Simulation summary

| Formula | Symmetry | Method | Birefringence | Index of refraction | experimental value |
|---|---|---|---|---|---|
| elpasolite BiKCs<sub>2</sub>F<sub>6</sub> | - | HSE06, of the electrons alone, at long wavelengths | 0.000 | 1.482 | - |
| monoclinic ordered W<sub>0.5</sub>Mo<sub>0.5</sub>O<sub>3</sub> | P2<sub>1</sub> | r2SCAN, of the electrons alone, at long wavelengths | 0.335 | 2.357 | - |
| rhombohedral Ba(BH<sub>4</sub>)Br | R3m | r2SCAN, of the electrons alone, at long wavelengths | 0.023 | 1.746 | - |
| rhombohedral Rb<sub>4</sub>CaSb<sub>2</sub> | R-3m | r2SCAN, of the electrons alone | 0.097 | 2.541 | - |
| trigonal YAgSe<sub>2</sub> | P-3m1 | r2SCAN, of the electrons alone, at long wavelengths | 0.028 | 2.939 | - |
| tetragonal sodium thiophosphate | P-42<sub>1</sub>c | r2SCAN, of the electrons alone, at long wavelengths | 0.012 | 1.984 | - |
| beta-lead(II) oxide | Pbcm | r2SCAN, of the electrons alone | 0.173 | 2.493 | size of the birefringence 0.2 (massicot), refractive index 2.61 (mineral optics) |
| monoclinic ordered CsI<sub>1.5</sub>Br<sub>0.5</sub> | C2/m | r2SCAN, of the electrons alone, at long wavelengths | 0.631 | 1.976 | - |
| Ba2LaBiO6 | C2/m | HSE06, of the electrons alone, at long wavelengths | 0.020 | 2.030 | - |
| spinel Y<sub>2</sub>CdSe<sub>4</sub> | - | r2SCAN, of the electrons alone, at long wavelengths | 0.000 | 2.529 | - |
| triclinic RbNaBe<sub>2</sub>F<sub>6</sub> | P1 | r2SCAN, of the electrons alone, at long wavelengths | 0.015 | 1.350 | - |
| orthorhombic LiSrAs | Pnma | r2SCAN, of the electrons alone, at long wavelengths | 0.053 | 2.764 | - |